| compound | space group | functional | energy of formation [eV per atom] | measured |
|---|---|---|---|---|
| Mo2Ca2C3 | C2/m | PBEsol | 0.00 | - |
| AlScO3 | R-3 | HSE06 | -3.37 | - |
| Nb3Be2Ga2Si2 | Immm | r2SCAN | -0.46 | - |
| Ga8Ge2O15 | C2/m | r2SCAN | -1.86 | - |
| MoNb3Cs3Te8 | P63/mmc | r2SCAN+rVV10 | -0.71 | - |
| SnAgYTe3 | Imm2 | HSEsol | -0.77 | - |
| KGaC2N4 | I4/mcm | r2SCAN | -0.30 | - |
| RhNi2Mn3 | P-3m1 | r2SCAN | -0.36 | - |
| Ga2CuAsS2 | I-4m2 | r2SCAN | -0.59 | - |
| ThS2 | P-3m1 | HSE06+D3 | -2.06 | ThS2 (Pnma): formation enthalpy -626.3 kJ/mol, or -2.164 eV/atom (298 K) |
| NbGaLaLiN4 | P31 | r2SCAN | -1.11 | - |
| V10K5O27F | Pm | r2SCAN | -2.55 | - |
| CdTiSiO5 | C2/c | HSE06+D3 | -2.61 | - |
| Ti3PbO7 | C2 | r2SCAN | -2.92 | - |
| Sr8Mg2NiPt | Imm2 | r2SCAN | -0.17 | - |
| TaAgCs2Te4 | Fddd | r2SCAN+rVV10 | -0.78 | - |
| Cu2Au | Cmmm | r2SCAN | -0.04 | - |
| vulcanite CuTe | Pmmn | rev-vdW-DF2 | -0.04 | formation enthalpy -23.19 kJ/mol, or -0.1202 eV/atom (powder, 298 K, high-speed emf) |
| RbHf2Zr4As3Te6 | C2/m | r2SCAN | -1.21 | - |
| Na2VTe2 | R-3m | HSE06+D3 | -0.82 | - |
| V2Zn3O8 | R-3m | r2SCAN | -2.13 | - |
| V2Mo3O14 | P1 | r2SCAN+U | -2.02 | - |
| Pb4SrTe5 | I4/m | r2SCAN+rVV10 | -0.79 | - |
| fluorite-type RaF2 | - | PBE0 | -3.94 | - |
| AlBe4Ru | F-43m | PBEsol | -0.39 | - |
| ZnNiAs | F-43m | r2SCAN | -0.26 | - |
| AgRhScDy | F-43m | PBEsol | -0.56 | - |
| MgRb2GeO4 | Pca21 | HSE06 | -2.03 | - |
| Ti3W4C7 | R-3m | r2SCAN | -0.55 | - |
| NaBiSe2 | P41212 | r2SCAN+rVV10 | -0.83 | - |
| Mn2PtO6 | P21212 | r2SCAN+U | -1.46 | - |
| AuBr | P42/ncm | r2SCAN | -0.17 | formation enthalpy -14 kJ/mol (powder, 298.15 K, evaluated thermochemical table) |